Calculated properties

compound, space group, system, method, remark, result, experimental value
RuNbO4, P-421m, "Se-on-O substitution (next to 1 Nb and 2 Ru), on 1 of 16 sublattice sites", DFT-r2SCAN, -, substitution energy 4.20 eV, -
AgCu2Cl4, P-42m, "Zn-on-Cu substitution, on 1 of 8 sublattice sites", DFT-PBEsol, -, lattice constant a 5.206 Å; lattice constant c 5.904 Å; mean distance from the doped site to its 4 nearest neighbours 2.273 Å; change in volume per atom 1.129 %, -
Sr2HgPBi, P21/m, -, optPBE-vdW, -, calculated widest gap near the Fermi level 0.251 eV; calculated gap between filled and empty levels 0.251 eV, -
BaCu, R-3m, "(11-20) facet, 8.7 Å thin film", DFT-PBEsol, -, work function 2.57 eV, BaCu (P63/mmc): work function = 2.5 eV
TiCoAgAl, P4mm, "(110) facet, 16.1 Å thin film", DFT-r2SCAN, -, surface energy 1.50 J/m², -
GaB4P4Sb, Imm2, "neutral B vacancy (site 3 of 4), 50-atom cell", DFT-r2SCAN, -, mean outward shift of the defect site's first shell of neighbours 0.055 Å; largest shift of a host atom 0.112 Å, -
Zr2S, P-3m1, "(11-20) facet, 7.0 Å thin film", HISS, -, calculated band gap 0.00 eV, -
MgAgCu, P4/nmm, -, PET-MAD-S 1.6 (machine-learned potential), -, elastic constant C44 58.43 GPa; Poisson's ratio (Hill average) 0.323; longitudinal speed of sound in a polycrystal 4.049 km/s; transverse speed of sound in a polycrystal 2.070 km/s; elastic Debye temperature 275.0 K, -
ScInTe3, Cmc21, "2D sheet, N = 2 layers", DFT-HSE06, -, calculated band gap 1.24 eV, -
CaV2O6 (calcium metavanadate), C2/m, "Ge-on-O substitution (site 3 of 3), on 1 of 18 sublattice sites", DFT-r2SCAN, -, net spin moment of the cell 4 μB, -
NaGaO2 (sodium gallate), I-42d, "(110) facet, 7.3 Å thin film", MS1, -, ionization potential 5.78 eV, -
Pb4GeTe5, I4, "(110) facet, 7.1 Å thin film", DFT-PBEsol, -, surface energy 0.31 J/m², -
La8Sn5Te, I-4, "neutral Sn-on-La antisite (site 1 of 2), 28-atom cell", DFT-r2SCAN, -, density of states within about 0.4 eV of the Fermi level 0.664 states/eV per atom, -
Ni6SbTe2, I4mm, "Se-on-Te substitution (8-fold site), on 1 of 8 sublattice sites", PET-MAD-S 1.6 (machine-learned potential), -, substitution energy -0.05 eV, -
YScRuAg, P4mm, "neutral B interstitial, 32-atom cell", DFT-HSE06, -, density of states within about 0.4 eV of the Fermi level 0.451 states/eV per atom, -
YSi (yttrium monosilicide), Cmcm, -, DFT-HSE06, -, elastic Debye temperature 460.5 K, -
LaCuSO, R3m, -, PBEsol0, -, onset of strong absorption (10 per μm) 4.453 eV; reflectance at 589 nm 15.22 %; refractive index at 589 nm 2.280; extinction coefficient at 589 nm 0.000; refractive index at 193 nm 2.119; extinction coefficient at 193 nm 1.190, -
Ca3WN3, P63/m, -, DFT-r2SCAN, -, volume 17.7 Å³ per atom, -
Hf3TiN, Amm2, -, optB86b-vdW, doubtful: it includes the strain energy of another functional's geometry, energy of mixing from Ti4N and Hf4N in the Cmmm structure 25.99 meV/atom, -
Sc2MnC2, C2/m, -, DFT-PBEsol, -, calculated band gap 0.00 eV, -
Ca2Ni2GaC, Immm, -, MACE-MPA-0 (machine-learned potential), -, lowest optical phonon at the zone centre (negative if imaginary) 103.2 cm⁻¹, -
Ni3Si4, C2/m, -, DFT-PBEsol, -, volume 12.4 Å³ per atom, -
Rb2RhF6, P-3m1, "K substituting for Rb, 1 in 6", DFT-r2SCAN, -, net spin moment of the cell 3 μB; largest spin moment on one atom 0.650 μB, -
LiTlSe2, I-42d, -, DFT-r2SCAN, -, volume 27.3 Å³ per atom, -